DFT results

bismuth disulfide (001) [C2/m], 4.4 Å slab | WC | conduction band minimum below the vacuum level: 3.98 eV
MoWTa2S8 [P1] | PBE+D3(BJ) | cell parameter a: 3.232 Å | b: 5.608 Å | lattice parameter c: 12.39 Å
ZnMgSe2 (10-10) [P6_3mc], 3.5 Å slab | PBEsol | mean nearest-neighbor separation: 2.395 Å | distance between the top and bottom atomic planes of the slab: 2.501 Å | smallest interatomic separation: 2.356 Å
zirconium silicate (100) [I-4m2], 3.8 Å slab | SevenNet-0 (machine-learned potential) | surface energy σ: 0.50 J m-2
Mo3TiS8 [P-6m2] | LAK | DOS within ~0.4 eV of EF: 0.112 states/eV per atom
antifluorite magnesium germanide | r2SCAN | calculated largest spacing between adjacent energy levels near the Fermi level: 0.426 eV | calculated HOMO-LUMO gap: 0.426 eV; vs measured: band gap = 0.57 eV (0 K, indirect)
FeAl [Pm-3m], (110) surface, 4.0 Å film | PBEsol (remark: doubtful) | magnetization M: 1.00 Bohr magnetons per atom
In2PSb [P3m1] | PBEsol (remark: without LO-TO splitting) | highest phonon wavenumber at q = 0 (without LO–TO splitting): 292 1/cm
vacancy-ordered double perovskite rubidium hexachlorostannate (111), 11.7 Å slab | r2SCAN | mean nearest-neighbor separation: 2.682 Å | distance between the top and bottom atomic planes of the slab: 8.704 Å | smallest interatomic separation: 2.438 Å
tetragonal strontium titanate [I4/mcm] | LDA | Hill shear modulus: 104.8 GPa | VRH Young's modulus: 267.2 GPa | single-crystal elastic constant C11: 346.5 GPa | single-crystal elastic constant C12: 101.6 GPa | single-crystal elastic constant C13: 127.5 GPa | single-crystal elastic constant C33: 378.2 GPa; vs measured: SrTiO3 (Pm-3m): Young's modulus = 285 GPa; SrTiO3 (perovskite, Pm-3m): shear modulus = 117 GPa (isotropic aggregate)
α-tin monoxide | rVV10 (remark: doubtful: it includes the strain energy of another functional's geometry) | formation energy from the elements: -1.45 eV per atom; vs measured: formation enthalpy = -286 kJ/mol (tetragonal)
MoWS4 [Cm] | r2SCAN+D3(BJ) | calculated min. direct gap: 1.377 eV; vs measured: MoWS4 (alloy, P63/mmc): smallest direct gap = 1.85 eV (photoluminescence)